DFT results

HSEsol run on KBaScMoO6 [F-43m] finished: computed direct gap Eg^dir = 3.11 eV, crystallographic density Dx = 5.36 g/cm^3, energy above the convex hull of competing phases = 36 meV atom⁻¹
r2SCAN run on TiSi2As2SeS [Pnma] finished: computed direct gap Eg^dir = 0.16 eV, computed fundamental gap including spin–orbit effects = 0.00 eV
HSE06 run on NaLaTa2O7 [Cmc21] finished: computed direct gap Eg^dir = 4.84 eV
HSE06 run on ZnS [R3m] finished: computed direct gap Eg^dir = 3.38 eV; vs observed: ZnS (sphalerite, F-43m): band gap = 3.6 eV
HSE06 run on In3AsTe3 [I-43m] finished: computed direct gap Eg^dir = 1.33 eV
HSE06 run on CuAlI4 [I222] finished: computed direct gap Eg^dir = 4.23 eV, computed fundamental gap including spin–orbit effects = 3.97 eV, crystallographic density Dx = 3.53 g/cm^3, energy above the convex hull of competing phases = -27 meV atom⁻¹
HSE06 run on Sc2ZrO5 [Cmcm] finished: computed direct gap Eg^dir = 6.32 eV
HSE06+D3 run on CaGa2Te4 [R-3m] finished: computed direct gap Eg^dir = 0.27 eV, computed fundamental gap including spin–orbit effects = 0.00 eV, crystallographic density Dx = 5.28 g/cm^3, energy above the convex hull of competing phases = 103 meV atom⁻¹
HSE06 run on Ca2Hf7O16 [R-3] finished: computed direct gap Eg^dir = 6.01 eV, computed fundamental gap including spin–orbit effects = 5.98 eV
HSE06 run on Y2Ta2O5N2 [I4122] finished: computed direct gap Eg^dir = 3.83 eV, computed fundamental gap including spin–orbit effects = 3.72 eV; vs observed: Y2Ta2O5N2 (Fd-3m): band gap = 2.2 eV (approximate value), optical gap = 2.2 eV (powder)
HSE06 run on Li2La8Si6O24(O2) [P-6] finished: computed direct gap Eg^dir = 5.30 eV, computed fundamental gap including spin–orbit effects = 5.02 eV
HSE06 run on half-Heusler YPdSb finished: computed direct gap Eg^dir = 1.35 eV
HSE06 run on Tl2LaP2S7 [C2/m] finished: computed direct gap Eg^dir = 3.08 eV, computed fundamental gap including spin–orbit effects = 2.98 eV
HSE06 run on BiGaF8 [C2/m] finished: computed direct gap Eg^dir = 4.87 eV
HSE06 run on rock-salt CaTe [Fm-3m] finished: computed direct gap Eg^dir = 3.53 eV, computed fundamental gap including spin–orbit effects = 2.03 eV, crystallographic density Dx = 4.29 g/cm^3, energy above the convex hull of competing phases = -953 meV atom⁻¹; vs observed: optical gap = 4.1 eV, density = 4.33 g/cm³ (B1)
HSE06 run on SrNb2O6 [Pbcn] finished: computed direct gap Eg^dir = 5.48 eV, crystallographic density Dx = 5.07 g/cm^3, energy above the convex hull of competing phases = 10 meV atom⁻¹; vs observed: SrNb2O6 (P21/c): band gap = 4.18 eV (powder, UV-vis diffuse reflectance absorption edge), density = 5.174 g/cm³ (from XRD lattice parameters)
HSE06 run on cubic pyrochlore Bi2Ti2O7 finished: computed direct gap Eg^dir = 3.90 eV, computed fundamental gap including spin–orbit effects = 3.38 eV; vs observed: band gap = 3.0 eV, band gap = 2.9 eV (powder)
r2SCANh run on KBaPtInTe4 [I4/mcm] finished: computed direct gap Eg^dir = 1.69 eV, computed fundamental gap including spin–orbit effects = 1.56 eV, crystallographic density Dx = 6.27 g/cm^3, energy above the convex hull of competing phases = 101 meV atom⁻¹
HSE06 run on CsCdZn3Ga3Al2Te3Se9 [P1] finished: computed direct gap Eg^dir = 2.72 eV, computed fundamental gap including spin–orbit effects = 2.57 eV
r2SCAN+U run on MoB2O4 [I-42d] finished: computed direct gap Eg^dir = 4.00 eV, computed fundamental gap including spin–orbit effects = 3.69 eV
HSE06 run on Sr2Nb2O7 [Cmc21] finished: computed direct gap Eg^dir = 4.41 eV, computed fundamental gap including spin–orbit effects = 4.20 eV; vs observed: band gap = 3.9 eV (layered perovskite)
HSEsol run on Ca2LaYGa2O8 [P21/m] finished: computed direct gap Eg^dir = 5.24 eV, crystallographic density Dx = 4.74 g/cm^3, energy above the convex hull of competing phases = 6 meV atom⁻¹
HSE06 run on Cu5Ga2Al3O10 [C2/m] finished: computed direct gap Eg^dir = 3.08 eV, computed fundamental gap including spin–orbit effects = 3.07 eV
HSE06 run on NH4Cu2Mg2Br7 [Pc] finished: computed direct gap Eg^dir = 3.55 eV
r2SCAN run on In2GaN3 [Cm] finished: computed direct gap Eg^dir = 0.57 eV
HSE06 run on K2Zn3H8 [Pc] finished: computed direct gap Eg^dir = 4.72 eV
HSE06 run on CaNb2Se4 [Pbcm] finished: computed direct gap Eg^dir = 1.21 eV, computed fundamental gap including spin–orbit effects = 1.01 eV
HSE06 run on SrMg2Br6 [P-31m] finished: computed direct gap Eg^dir = 5.42 eV
HSE06 run on GdTiTaO6 [Pna21] finished: computed direct gap Eg^dir = 4.82 eV
HSE06 run on Ca2AgIO6 [Pnnm] finished: computed direct gap Eg^dir = 3.53 eV, computed fundamental gap including spin–orbit effects = 3.29 eV, crystallographic density Dx = 4.84 g/cm^3, energy above the convex hull of competing phases = -3 meV atom⁻¹
HSE06 run on LiPr2TaO6 [P21/c] (remark: 4f levels left out) finished: computed direct gap Eg^dir = 5.65 eV
HSE06 run on Co2O3 [Fddd] finished: computed direct gap Eg^dir = 2.79 eV